Simulation summary

[vdW-DF-cx] 2H-MoTe2 in P6_3/mmc, uniaxially strained by +2% along [11-20], zero transverse strain: total energy per atom referenced to zero strain = 4.008 meV atom⁻¹, uniaxial stress (tension positive) = 2.458 GPa
[PBE] Ti2SrBaO6 in Fm-3m (remark: doubtful: it includes the strain energy of another functional's geometry): formation enthalpy = -3.09 eV atom⁻¹
[r2SCAN] FeAuO3 in Cm: net magnetization = 0.02 μB/atom
[PET-OMat-S (machine-learned potential)] YPt2Sb2 in I4/mmm: lowest Γ-point phonon frequency excluding acoustic modes (imaginary reported as negative) = -77.03 1/cm
[optB86b-vdW] MoTiWS6, nanosheet, ΔL/L0 = +1% along the in-plane direction orthogonal to a shortest lattice vector, other dimensions clamped: ionisation energy = 6.26 eV
[HSE06] PbMnO3 in P63/mmc: net magnetization = 0.60 μB/atom
[r2SCAN] Cs4SnTeS3 in Imm2, Cm order with 33% unlike pairs (remark: doubtful: it includes the strain energy of another functional's geometry): formation enthalpy = -1.13 eV atom⁻¹
[rigid-ion Morse (force field)] monoclinic ZrO2 in P2_1/c, under uniaxial strain of +0.75% in the [010] direction: atomic volume = 11.8 Å^3/atom [measured: unstrained ZrO2 (P21/c): volume 11.70 Å³/atom (diffraction)]
[PBEsol] Ti3InC in Pm-3m, on the lattice of Sc3InC: ν (Hill average) = 0.149, aggregate compressional wave velocity VP = 5.050 km/s, aggregate shear-wave velocity VS = 3.242 km/s, elastic-constant Debye temperature TD = 402.3 K
[LDA] D022 ZrAl3 in I4/mmm: atomic volume = 16.9 Å^3/atom
[PET-OMat-S (machine-learned potential)] Cr3Si in Fm-3m: aggregate compressional wave velocity VP = 6.562 km/s, aggregate shear-wave velocity VS = 3.728 km/s, elastic-constant Debye temperature TD = 542.2 K [measured: Cr3Si (Pm-3n): Debye temperature 439 K (film, from parallel-resistor fit to resistivity curve, Bloch-Grüneisen resistivity fit)]
[r2SCAN] AlVN in P4/nmm: density of states N(E) averaged over approximately EF ± 0.2 eV = 0.559 states/eV per atom
[PET-MAD-S 1.6 (machine-learned potential)] CaH2 in Fm-3m: atomic volume = 13.0 Å^3/atom [measured: CaH2 (Pnma): volume 11.98 Å³/atom (diffraction)]
[PBE+D3(BJ)] MoWNb2Se8 in Imm2, under biaxial strain of +3% in the (010) plane: cell length a = 3.449 Å, lattice parameter b = 24.97 Å, c lattice constant = 5.976 Å, crystal density = 7.081 g/cm³, nearest-neighbor distance averaged over all atoms = 2.582 Å, minimum first-shell distance around W = 2.560 Å
[PBE] Ga3Al3P5As in Pmm2, -1% uniaxial strain along [100]: calculated smallest direct gap = 1.448 eV
[PBE+D3(BJ)] InAlO3 in R32, -0.75% biaxial strain in the (11-20) plane: calculated E_gap = 2.33 eV